crystal; system; functional; volume [Å³ per atom]; expt.
L10 IrTi; [001] axis strained uniaxially by -0.8%; TPSS; 14.8; unstrained IrTi (P4/mmm): volume 15.21 Å³/atom (diffraction)